Computed values

AsGa3N2 (No. 156) was studied in GGA-PBEsol, where its volume equals 14.7 Å³ per atom.

In the lab, LiNbO3 (R-3) shows a highest zone-centre phonon of 738 cm⁻¹ (powder, Raman scattering). Within PET-OMAD-S (machine-learned potential), ilmenite-type LiNbO3 (remark: without LO-TO splitting) is found to have a highest zone-center phonon frequency of 756 cm⁻¹.